At the SevenNet-0 (machine-learned potential) level, PtFe2CrTi4 (R3m) (remark: without LO-TO splitting) shows a highest phonon wavenumber at q = 0 (without LO–TO splitting) of 247 cm-1.

According to PET-OMat-S (machine-learned potential), TaAs2 (C2/m) has an average volume per atom of 18.4 Å^3/atom.

According to DFT (PBEsol), BiSbTe3 (Pnma) has a crystal density of 7.282 g cm⁻³, an average nearest-neighbor distance of 2.939 Å, an a of 12.49 Å, a b of 4.272 Å, a unit-cell edge length c of 12.20 Å and a Te-site bond distance averaged over the first neighbor shell of 3.017 Å.

At the WC level, lanthanum yttrium oxide (LaYO3) (P3m1) shows a calculated direct gap E_g,dir of 4.339 eV.

At the DFT-LDA level, SiIn (F-43m) shows an average volume per atom of 26.4 Å^3/atom.

At the WC level, tetragonal tungsten disilicide (remark: doubtful) shows a density of states N(E) averaged over approximately E_F ± 0.2 eV of 0.085 states/eV per atom.

According to r2SCAN meta-GGA, Nb4TaN5 (Cm) has an a of 12.60 Å, a b of 2.951 Å, a unit-cell edge length c of 5.865 Å, a crystal density of 9.526 g cm⁻³, an average nearest-neighbor distance of 2.223 Å and a β (conventional cell) of 95.48 deg.

According to DFT (PBE), Sn4Ge3C3 (Imm2) has a calculated bandgap energy of 0.00 eV.

As measured, unstrained NiSe (P63/mmc) has a volume of 15.55 Å³/atom (diffraction). According to DFT (PBE), nickel(II) selenide (NiSe) (Fm-3m) (ε_biax = +1.5% in the (001) plane) has an average volume per atom of 16.0 Å^3/atom.

According to MACE-MPA-0 (machine-learned potential), CoRu5 (P-3m1) (ε_biax = +1.5% in the (0001) plane) has a strain energy of 12.31 meV/atom and an average in-plane stress (tensile positive) of 9.397 GPa.

At the WC level, InS (Pnma) (remark: doubtful) shows a DOS at the Fermi level of 0.174 states/eV per atom.

Experiment gives VO2 (monoclinic, P21/c) a density of 4.65 g/cm³ (X-ray density). At the DFT (PBEsol) level, vanadium dioxide (VO2) (I4/mmm) (without spin polarization) shows an a of 9.782 Å, a unit-cell edge length c of 5.797 Å, a crystal density of 1.986 g cm⁻³ and an average nearest-neighbor distance of 1.756 Å.

According to HSE06 hybrid DFT, an atomically thin sheet of VBiBr6 (ε_xx = +3%, other strain components zero, x ∥ shortest lattice vector) has a highest spin magnetic moment among all atomic sites of 1.926 μ_B.

At the DFT (PBE) level, Zn2MgO3 (P3m1) shows an E_f of -1.85 eV per atom.

According to DFT-LDA, ZrHfN2 (C2) has a calculated bandgap energy of 0.00 eV.

At the DFT (PBEsol) level, Fe5Mn (P2/m) (ε_biax = +1% in the (010) plane) shows a longest center-to-vertex distance in the Mn coordination polyhedron of 2.428 Å and an ε_⊥ (normal to the (010) plane) of -0.724 %.